Q: What does PBEsol give for AlB2-type NbB2 [P6/mmm] (+1% uniaxial strain along [0001]) (remark: doubtful)?
A: The electrical resistivity at 300 K is 9 μΩ·cm.
When unstrained NbB2 (C32, hexagonal, P6/mmm) is measured, the resistivity is 12 μΩ cm.

Q: What does PBEsol give for ordered Ti0.5Zr0.5N [#187]?
A: The electrical resistivity at 300 K is 16 μΩ·cm.

Task: estimate the r²SCAN result for rock-salt hafnium nitride [#225] (under 5 GPa).
Answer: electrical resistivity at 300 K 14 μΩ·cm
Experimentally, HfN (Fm-3m) at ambient pressure has a resistivity of 32 μΩ cm (300 K).

Task: estimate the PBEsol result for cubic perovskite YRh3B.
Answer: electrical resistivity at 300 K 21 μΩ·cm

Q: What does PBEsol give for LuAu2 [I4/mmm] (on the lattice of ScAu2)?
A: The electrical resistivity at 300 K is 7 μΩ·cm.

Q: What does PBEsol give for L1₁-ordered PtCu ((0001)-plane biaxial strain: +3%, cell clamped out of plane)?
A: The electrical resistivity at 300 K is 4 μΩ·cm.

Q: What does PBEsol give for rutile-type osmium dioxide?
A: The electrical resistivity at 300 K is 31 μΩ·cm.
Experiment gives OsO2 (P42/mnm) a resistivity of 60 μΩ cm (single crystal, 300 K, approximate value).

Q: What does PBEsol give for PtCuAl3 [#156]?
A: The electrical resistivity at 300 K is 9 μΩ·cm.

Task: estimate the PBEsol result for bcc barium.
Answer: electrical resistivity at 300 K 30 μΩ·cm
Measurements on it find a resistivity of 34 μΩ cm (298 K).

Q: What does PBEsol give for γ-MoC [P-6m2]?
A: The electrical resistivity at 300 K is 8 μΩ·cm.
Measurements on MoC (hexagonal) find a resistivity of 50 μΩ cm.

Q: What does r²SCAN give for delta′-niobium nitride [#194] (ε_biax = +2% in the (0001) plane)?
A: The electrical resistivity at 300 K is 19 μΩ·cm.
As measured, unstrained NbN (phase not stated) has a resistivity of 78 μΩ cm.

Q: What does r²SCAN give for IrO2 [P42/mnm]?
A: The electrical resistivity at 300 K is 9 μΩ·cm.
Experiment gives IrO2 (P42/mnm) a resistivity of 35 μΩ cm (rutile, bulk).

Q: What does PBEsol give for β-LiAl [Fd-3m] (+3% uniaxial strain along [111], other dimensions held)?
A: The electrical resistivity at 300 K is 30 μΩ·cm.
As measured, unstrained LiAl (NaTl type, Fd-3m) has a resistivity of 10 μΩ cm (approximate value).

Q: What does r²SCAN give for rhenium [#225]?
A: The electrical resistivity at 300 K is 12 μΩ·cm.
As measured, Re (P63/mmc) has a resistivity of 17.2 μΩ cm (polycrystal, 273 K, handbook value).

Task: estimate the PBEsol result for body-centered cubic tantalum (remark: doubtful).
Answer: electrical resistivity at 300 K 12 μΩ·cm
As measured, it has a resistivity of 12.4 μΩ cm (bcc, 291 K).

Task: estimate the PBEsol result for fluorite-type PtSn2 [Fm-3m] (+1.5% uniaxial strain along [111]).
Answer: electrical resistivity at 300 K 12 μΩ·cm